We ran HSE06+D3(BJ) on C9H5N (P-1) (at 3 GPa) (remark: doubtful: the cell isn't fully relaxed) and found that its theoretical band gap E_g is 3.80 eV. We ran PBEsol+U on ScCuO3 (R-3c) and found that its theoretical band gap E_g is 0.00 eV. When cubic perovskite strontium ferrate(IV) (+2% biaxial strain in the (111) plane, other dimensions held) is calculated with PBEsol, the theoretical band gap E_g is 0.00 eV. Experimentally, SrFeO3 (Pm-3m) has a band gap of 0.0 eV (film, ellipsometry). When TaAu (Cmme) is calculated with PBEsol, the theoretical band gap E_g is 0.00 eV. We ran HSE06 on LaAgSbF (P4/nmm) (-3% uniaxial strain along [001]) and found that its theoretical band gap E_g is 0.21 eV. When SrAuSi2 (Cmcm) is calculated with LDA, the theoretical band gap E_g is 0.00 eV. When Cd2SnO4 (Fddd) is calculated with HSE06, the theoretical band gap E_g is 1.88 eV. We ran r2SCAN on RhIn (C2/m) and found that its theoretical band gap E_g is 0.00 eV. When MgZn4S2Se3 (R3m) is calculated with LDA, the theoretical band gap E_g is 1.56 eV. We ran HSEsol on Ta4SnC2Se (P-6m2) and found that its theoretical band gap E_g is 0.00 eV. We ran r2SCAN on Zn3STe2 (P3m1) (-0.5% uniaxial strain along [1-100]) and found that its theoretical band gap E_g is 0.74 eV. When HfZr2S3Se3 (Cm) (+1.6% biaxial strain in the (001) plane, other dimensions held) is calculated with r2SCAN+D3(BJ), the theoretical band gap E_g is 1.08 eV. When LaZnGe (P6_3/mmc) (on the lattice of CaZnGe) is calculated with HSE06, the theoretical band gap E_g is 0.00 eV. We ran r2SCAN on VCrGaC (P3m1) (P3m1 order with 33% unlike pairs) and found that its theoretical band gap E_g is 0.00 eV. When BaZnBiH (P3m1) is calculated with HSE06, the theoretical band gap E_g is 1.14 eV. When K2Li2HfS4 (C2/m) (+3.38% shear strain between [010] and [001]) is calculated with HSE06, the theoretical band gap E_g is 2.46 eV. We ran WC on B7N5P2 (R3m) (+1.5% biaxial strain in the (11-20) plane) and found that its theoretical band gap E_g is 0.00 eV. When La5SbBi4 (I4/m) (+2% uniaxial strain along [001]) is calculated with HSE06, the theoretical band gap E_g is 0.00 eV. We ran rev-vdW-DF2 on BiSb3S3Te3 (Pm) (remark: doubtful: the gap is so narrow that the bands may be crossed or inverted) and found that its theoretical band gap E_g is 0.06 eV. When RuNi2Al3 (P-3m1) (-0.75% biaxial strain in the (11-20) plane) is calculated with HSE06, the theoretical band gap E_g is 0.00 eV. We ran PBEsol+DMFT on TaCoGa2 (Cmcm) and found that its theoretical band gap E_g is 0.00 eV. We ran r2SCAN+rVV10 on LiNbO3-type magnesium titanate (+2% biaxial strain in the (0001) plane, other dimensions held) and found that its theoretical band gap E_g is 3.85 eV. Experiment gives unstrained MgTiO3 (R-3) a band gap of 3.7 eV (298 K). We ran HSE06 on Ge2TiCl7F (Cm) and found that its theoretical band gap E_g is 2.52 eV. We ran HSE06 on CaNiF6 (R-3) (+3.6% biaxial strain in the (11-20) plane, other dimensions held) and found that its theoretical band gap E_g is 4.29 eV.